Simulation summary

trigonal B1 Te1 [P3̄m1] by PET-MAD-S 1.6+D3(BJ) (machine-learned potential) -> direction-averaged lattice contribution to the thermal conductivity at 300 K 48.35 W/m·K, lattice contribution to the thermal conductivity normal to the c axis at 300 K 69.92 W/m·K, c-axis phonon thermal conductivity κph at T = 300 K 5.228 W/m·K, lattice thermal conductivity (κxx + κyy + κzz)/3 at 300 K with one isotope per element 77.53 W/m·K
tetragonal Nb1 O5 Sb1 [P4/n] by PBEsol (remark: doubtful: two programs disagree under PBEsol) -> direction-averaged lattice contribution to the thermal conductivity at 300 K 3.691 W/m·K, lattice contribution to the thermal conductivity normal to the c axis at 300 K 3.729 W/m·K, c-axis phonon thermal conductivity κph at T = 300 K 3.615 W/m·K, lattice thermal conductivity (κxx + κyy + κzz)/3 at 300 K with one isotope per element 3.695 W/m·K, birefringence n∥ − n⊥ relative to the optic axis -0.051
trigonal Al1 N2 Y1 [P3m1], (101̄0) biaxial strain, ε = -0.5% by PET-OMAD-S (machine-learned potential) -> direction-averaged lattice contribution to the thermal conductivity at 300 K 18.56 W/m·K, lattice contribution to the thermal conductivity normal to the c axis at 300 K 19.94 W/m·K, c-axis phonon thermal conductivity κph at T = 300 K 15.81 W/m·K, lattice thermal conductivity (κxx + κyy + κzz)/3 at 300 K with one isotope per element 18.57 W/m·K
tetragonal Mg5 O6 Zn1 [P4/mmm], (001) biaxial strain, ε = +1% by r²SCAN -> direction-averaged lattice contribution to the thermal conductivity at 300 K 19.89 W/m·K, lattice contribution to the thermal conductivity normal to the c axis at 300 K 23.07 W/m·K, c-axis phonon thermal conductivity κph at T = 300 K 13.52 W/m·K, lattice thermal conductivity (κxx + κyy + κzz)/3 at 300 K with one isotope per element 20.71 W/m·K
tetragonal Al1 Ga1 P1 Sb1 [P4̄m2], P = 4.5 GPa by PET-MAD-S 1.6+D3(BJ) (machine-learned potential) -> direction-averaged lattice contribution to the thermal conductivity at 300 K 22.39 W/m·K, lattice contribution to the thermal conductivity normal to the c axis at 300 K 25.25 W/m·K, c-axis phonon thermal conductivity κph at T = 300 K 16.68 W/m·K, lattice thermal conductivity (κxx + κyy + κzz)/3 at 300 K with one isotope per element 22.92 W/m·K
NaAlO2 [P41212] by PET-MAD-S 1.6 (machine-learned potential) -> direction-averaged lattice contribution to the thermal conductivity at 300 K 5.062 W/m·K, lattice contribution to the thermal conductivity normal to the c axis at 300 K 4.375 W/m·K, c-axis phonon thermal conductivity κph at T = 300 K 6.436 W/m·K, lattice thermal conductivity (κxx + κyy + κzz)/3 at 300 K with one isotope per element 5.064 W/m·K
monoclinic Cd1 Mg5 O6 [P2/m] by PET-OMat-S (machine-learned potential) -> direction-averaged lattice contribution to the thermal conductivity at 300 K 6.871 W/m·K, lattice thermal conductivity (κxx + κyy + κzz)/3 at 300 K with one isotope per element 7.037 W/m·K
orthorhombic Al1 B4 N5 [Imm2], (001) biaxial strain, ε = +1% by PET-OMat-S+D3(BJ) (machine-learned potential) -> direction-averaged lattice contribution to the thermal conductivity at 300 K 151.3 W/m·K, lattice thermal conductivity (κxx + κyy + κzz)/3 at 300 K with one isotope per element 169.5 W/m·K
trigonal B1 Ga1 P2 [P3m1], uniaxial strain ∥ [11̄00]: +1% by PET-OMAD-S (machine-learned potential) -> direction-averaged lattice contribution to the thermal conductivity at 300 K 47.99 W/m·K, lattice contribution to the thermal conductivity normal to the c axis at 300 K 51.62 W/m·K, c-axis phonon thermal conductivity κph at T = 300 K 40.75 W/m·K, lattice thermal conductivity (κxx + κyy + κzz)/3 at 300 K with one isotope per element 50.79 W/m·K
tetragonal Ca1 F4 Sr1 [P4/nmm], 2/2 SL by r²SCAN -> direction-averaged lattice contribution to the thermal conductivity at 300 K 5.205 W/m·K, lattice contribution to the thermal conductivity normal to the c axis at 300 K 5.728 W/m·K, c-axis phonon thermal conductivity κph at T = 300 K 4.158 W/m·K, lattice thermal conductivity (κxx + κyy + κzz)/3 at 300 K with one isotope per element 5.214 W/m·K [observed: Ca1 F4 Sr1 (alloy, Fm-3m): thermal conductivity = 3.38 W/(m K) (295 K)]
orthorhombic Mg3 O4 Zn1 [Pmmm] by r²SCAN -> direction-averaged lattice contribution to the thermal conductivity at 300 K 21.25 W/m·K, lattice thermal conductivity (κxx + κyy + κzz)/3 at 300 K with one isotope per element 22.01 W/m·K
SiC [Imm2], -0.8% biaxial strain in the (100) plane by PET-OMat-S (machine-learned potential) -> direction-averaged lattice contribution to the thermal conductivity at 300 K 233.0 W/m·K, lattice thermal conductivity (κxx + κyy + κzz)/3 at 300 K with one isotope per element 252.4 W/m·K [observed: SiC (6H, P63mc): thermal conductivity = 4.9 W/(cm K) (293 K, doping 1e17 cm-3)]